First-principles data

Within DFT-PBEsol, Mg7NiO8 (space group P4/mmm) is found to have an E_form of -2.55 eV per atom.
Within DFT-r2SCAN, Gd2Ni8AlGe (space group Immm) is found to have an E_form of -0.46 eV per atom.
Within DFT-r2SCAN, Cd3Be3Se2Te4 (space group Cm) is found to have an E_form of -0.56 eV per atom.
C14H14N4S6 (space group P-1) was studied in rVV10, where its E_form equals -0.07 eV per atom.
CaTaO2 (space group C2/m) was studied in vdW-DF-C09, where its E_form equals -2.39 eV per atom.
Ru5Al6 (space group Immm) was studied in DFT-PBEsol, where its E_form equals -0.55 eV per atom.
TaPt2Ni (space group I4/mmm) was studied in DFT-PBEsol, where its E_form equals -0.68 eV per atom.
ZrNCl (space group P4/nmm) was studied in DFT-r2SCAN, where its E_form equals -1.95 eV per atom.
Sn2AsTeSe3 (space group C2) was studied in vdW-DF-C09 (remark: doubtful: it includes the strain energy of another functional's geometry), where its E_form equals -0.23 eV per atom.
In experiments on Nb3Al (Pm-3n), the formation enthalpy is -77 kJ/mol (powder, 298 K, Knudsen effusion vapour pressure). Nb3Al (space group P4/mmm) was studied in RPA@r2SCAN, where its E_form equals -0.18 eV per atom.
Within DFT-r2SCAN, ZrRuIr2 (space group P4/mmm) is found to have an E_form of -0.62 eV per atom.
Within DFT-r2SCAN, Sc5Fe4Ga (space group P4/mmm) is found to have an E_form of -0.09 eV per atom.
Within PBEsol+D3, Bi7SbTe12 (space group Pm) (remark: doubtful: it includes the strain energy of another functional's geometry) is found to have an E_form of -0.14 eV per atom.
Within DFT-PBEsol, Ta2Au3 (space group I4/mmm) is found to have an E_form of -0.10 eV per atom.
Within DFT-r2SCAN, CoAuAgSn2 (space group P3m1) (FM) (remark: doubtful: it includes the strain energy of another functional's geometry) is found to have an E_form of 0.16 eV per atom.
ScAl2P6 (space group P6/mmm) was studied in DFT-r2SCAN, where its E_form equals 0.11 eV per atom.
Within DFT-PBEsol, Mg3WPt12 (space group P4/mmm) is found to have an E_form of -0.52 eV per atom.
In the lab, SiS2 (Ibam) shows a formation enthalpy of -0.88 eV/atom (298 K, thermochemical tables). SiS2 (space group C2/c) was studied in DFT-PBEsol, where its E_form equals -0.46 eV per atom.
Within AM05, HfMoSn2S8 (space group C2/m) (remark: doubtful: it includes the strain energy of another functional's geometry) is found to have an E_form of -0.69 eV per atom.
BeHgZnCdS4 (space group Cm) was studied in PET-OMAD-S (machine-learned potential), where its E_form equals -0.65 eV per atom.
Within DFT-PBEsol, Sr2VS4 (space group I4/mmm) is found to have an E_form of -1.56 eV per atom.
Within LAK, AuAlS2 (space group R3m) is found to have an E_form of -0.71 eV per atom.
Within DFT-HSE06, La2Pd4GaAl3 (space group P-4m2) is found to have an E_form of -0.99 eV per atom.
Within MS-B86bl, CaNb2S6 (space group C2/m) is found to have an E_form of -0.98 eV per atom.
Within DFT-r2SCAN, Sc3AlN4 (space group P21/m) is found to have an E_form of -1.96 eV per atom.
ZnCrO2 (space group Cmmm) was studied in DFT-r2SCAN (remark: doubtful: it includes the strain energy of another functional's geometry), where its E_form equals -1.59 eV per atom.
KClF6 (space group R-3m) was studied in DFT (LDA), where its E_form equals -1.53 eV per atom.
Experiment gives TlCuSe (P4/nmm) a formation enthalpy of -0.2811 eV/atom (298 K, EMF). TlCuSe (space group P63/mmc) was studied in DFT (LDA), where its E_form equals -0.18 eV per atom.
MgNi2O3 (space group C2/m) was studied in DFT-PBEsol (remark: doubtful: the cell isn't fully relaxed), where its E_form equals -1.39 eV per atom.
Within WC, YBiO4 (space group I41/amd) (remark: doubtful: it includes the strain energy of another functional's geometry) is found to have an E_form of -1.88 eV per atom.
SrLa2Te2F4 (space group I4/mmm) was studied in OFR2, where its E_form equals -3.20 eV per atom.
B2NSb (space group P3m1) was studied in optB88-vdW (remark: doubtful: it includes the strain energy of another functional's geometry), where its E_form equals 0.75 eV per atom.